First-principles data

Task: estimate the GGA-PBEsol result for FePt2Ni3 (No. 123).
Answer: atomic volume 12.2 Å³/atom

Q: What does CHGNet 0.3.0 (machine-learned potential) give for CoAl3 (No. 221) (uniaxially strained by -1.5% along [111])?
A: The atomic volume is 13.7 Å³/atom.

Q: What does SevenNet-0 (machine-learned potential) give for BaHfO2F2 (No. 160)?
A: The atomic volume is 14.9 Å³/atom.

Q: What does GGA-PBE give for ordered Hf0.5Zr0.5O2 (No. 65)?
A: The atomic volume is 13.0 Å³/atom.

Task: estimate the GGA-PBEsol result for InGa2N3 (No. 36) (uniaxially strained by -0.5% along [100]).
Answer: atomic volume 12.6 Å³/atom

Q: What does SevenNet-l3i5 (machine-learned potential) give for TiRu3O8 (No. 10)?
A: The atomic volume is 10.7 Å³/atom.

Q: What does EAM (force field) give for NiFe (No. 166)?
A: The atomic volume is 11.2 Å³/atom.
Experiment gives NiFe (P4/mmm) a volume of 11.49 Å³/atom (diffraction).

Q: What does r²SCAN give for sulvanite Cu3NbS4 (No. 215)?
A: The atomic volume is 20.6 Å³/atom.
Experimentally, it has a volume of 20.80 Å³/atom (294 K, diffraction).